Computed values

With PBE, we obtain for lanthanum niobate (LaNbO₄) (I4₁/a) (+2% isotropic strain within the (001) plane) (remark: doubtful) an average electron effective mass of 3.59 m_e.

Calculations on Al3PAs2 (P3m1) with PBE yield an average electron effective mass of 0.33 m_e.

With GFN1-xTB (tight binding), we obtain for N₈Si₅Zr (I-4) (ε_biax = +1.5% in the (001) plane, all other strains zero) an average electron effective mass of 4.60 m_e.

Calculations on 21R-SiC (R3m) (+0.75% uniaxial strain along [1-100]) with PBEsol yield an average electron effective mass of 0.44 m_e. In the lab, unstrained SiC (α, P63mc) shows an electron mass of 0.6 m_e (averaged effective mass).

Calculations on ordered MgHf₀.₅Zr₀.₅O₃ (Fm-3m) with PBE yield an average electron effective mass of 0.25 m_e.

With PBE, we obtain for CuH₂NaS₂ (Pccm) an average electron effective mass of 0.34 m_e.

With GFN1-xTB (tight binding), we obtain for bronze-phase titanium dioxide (+2% uniaxial deformation along [010], cell otherwise fixed) an average electron effective mass of 2.62 m_e. Experiment gives unstrained TiO2 (anatase, I41/amd) an electron mass of 1 m_e (approximate).

With rev-vdW-DF2, we obtain for a freestanding sheet of gallium telluride (GaTe) an average electron effective mass of 0.28 m_e.

With PBE+D3(BJ), we obtain for In2TeSe (R3m) (at 8 GPa) an average electron effective mass of 0.25 m_e.

Calculations on SnSiO4 (P21) with AM05 yield an average electron effective mass of 0.56 m_e.

Calculations on HfS₄Sn (P3m1) (ε_biax = +2% in the (0001) plane, all other strains zero) with PBE yield an average electron effective mass of 0.60 m_e.

Calculations on cubic LaAlO3 (Pm-3m) (+0.8% biaxial strain in the (001) plane) with PBE yield an average electron effective mass of 0.57 m_e.

With mBJ, we obtain for Pb2ZrHfO6 (P4/mmm) (remark: doubtful) an average electron effective mass of 0.35 m_e.

Calculations on Au2PbS3 (Cc) (+1% uniaxial strain along [010]) with PBE yield an average electron effective mass of 0.34 m_e.

Calculations on ordered SrHf₀.₅Ti₀.₅O₃ (Pmm2) (-1.5% isotropic strain within the (001) plane) with PBE yield an average electron effective mass of 1.75 m_e.

Calculations on Ga₃O₇P (R3m) (+1% isotropic strain within the (0001) plane) with PBE yield an average electron effective mass of 0.32 m_e.

Calculations on GeSi₁₃ (R3m) (ε_biax = +2% in the (0001) plane, all other strains zero) with PBE yield an average electron effective mass of 0.28 m_e.

With MS2, we obtain for SnGe3Te4 (Cm) (-1.5% biaxial strain in the (001) plane) (remark: doubtful: the gap is so narrow that the bands may be inverted) an average electron effective mass of 0.24 m_e.

Calculations on a freestanding sheet of indium monoselenide (InSe) (ε_biax = -0.75% in plane) with PBEsol yield an average electron effective mass of 0.18 m_e.

With LDA, we obtain for SnGe2N4 (Imma) (-2% biaxial strain in the (001) plane) an average electron effective mass of 0.18 m_e.

Calculations on BaO₆SnSrTi (Pmmm) with PBEsol yield an average electron effective mass of 0.40 m_e.

Calculations on ordered Hf₀.₇₅Zr₀.₂₅Se₂ (C2/m) (ε_biax = +2% in the (100) plane, all other strains zero) with PBE (remark: doubtful) yield an average electron effective mass of 0.52 m_e.

Calculations on Hg₂Te₃Zn (C2) (+1% isotropic strain within the (001) plane) with PBE (remark: doubtful) yield an average electron effective mass of 0.24 m_e.

With SCAN, we obtain for hexagonal zinc sulfide (+0.75% isotropic strain within the (10-10) plane) an average electron effective mass of 0.19 m_e. When unstrained ZnS (P63mc) is measured, the electron mass is 0.28 m_e (experimental value quoted from Madelung's 1992 compilation).